First-principles data

Crystal, Symmetry, System, measured, Method, Remark, Result
tetragonal ScYSi, P4/nmm, -, -, PBEsol, -, lowest optical phonon at the zone centre (negative if imaginary) 110.1 cm⁻¹; resistivity from phonons at 300 K (in the basal plane) 87.29 μΩ cm; resistivity from phonons at 300 K (along c) 77.81 μΩ cm; electron-phonon coupling constant λ 0.362; electrons' mean free path at 300 K 2.527 nm
ZnFeSe2, P-4m2, -, -, rVV10, not the ground state, lowest optical phonon at the zone centre (negative if imaginary) 75.18 cm⁻¹
zircon-type HfSiO4, -, -, "thermal conductivity 13.3 W/(m K) (polycrystal, 97.6% dense, 303 K, laser flash and hot disk), thermal conductivity 11 W/(m K) (polycrystal, 295 K)", PBEsol, -, lowest optical phonon at the zone centre (negative if imaginary) 135.5 cm⁻¹; mean lattice thermal conductivity at 300 K 19.62 W/(m K); lattice thermal conductivity across the c axis at 300 K 19.02 W/(m K); lattice thermal conductivity along the c axis at 300 K 20.83 W/(m K); mean lattice thermal conductivity at 300 K with a single isotope of each element 19.75 W/(m K)
rhombohedral GaAlBaB2O7, R3, uniaxial strain ε = -1.2% along [11-20], -, r2SCAN, -, lowest optical phonon at the zone centre (negative if imaginary) 14.03 cm⁻¹; mean electronic relative permittivity 2.487; long-wavelength refractive index (mean over directions) 1.577
monoclinic PtHfS3Se, Cm, -, -, r2SCAN+rVV10, -, lowest optical phonon at the zone centre (negative if imaginary) 73.11 cm⁻¹
SrCd2Ag3, P6/mmm, -, -, PBEsol, -, lowest optical phonon at the zone centre (negative if imaginary) 20.47 cm⁻¹; resistivity from phonons at 300 K (in the basal plane) 13.25 μΩ cm; resistivity from phonons at 300 K (along c) 6.491 μΩ cm; electron-phonon coupling constant λ 0.319; electrons' mean free path at 300 K 13.61 nm
monoclinic Zn2PbCs2Se4, C2/m, -, -, MACE-MPA-0+D3(BJ) (machine-learned potential), -, lowest optical phonon at the zone centre (negative if imaginary) 40.66 cm⁻¹
rhombohedral Ga2GeS, R-3m, -, -, HSE06, -, lowest optical phonon at the zone centre (negative if imaginary) 54.67 cm⁻¹
tetragonal CdK2GeS4, I-4, -, -, r2SCAN, -, lowest optical phonon at the zone centre (negative if imaginary) 59.92 cm⁻¹; mean electronic relative permittivity 4.186; long-wavelength refractive index (mean over directions) 2.046; birefringence (extraordinary less ordinary index) -0.096
trigonal SnCa2Te3, P-3m1, -, -, PET-OMat-S (machine-learned potential), -, lowest optical phonon at the zone centre (negative if imaginary) 53.24 cm⁻¹; mean lattice thermal conductivity at 300 K 2.037 W/(m K); lattice thermal conductivity across the c axis at 300 K 2.107 W/(m K); lattice thermal conductivity along the c axis at 300 K 1.898 W/(m K); mean lattice thermal conductivity at 300 K with a single isotope of each element 2.069 W/(m K)
monoclinic In2SbGaAlAs5, Cm, uniaxial strain ε = +1.5% along [001], -, r2SCAN, -, lowest optical phonon at the zone centre (negative if imaginary) 43.63 cm⁻¹
CsKIn2O2, Cm, -, -, r2SCAN, -, lowest optical phonon at the zone centre (negative if imaginary) 54.16 cm⁻¹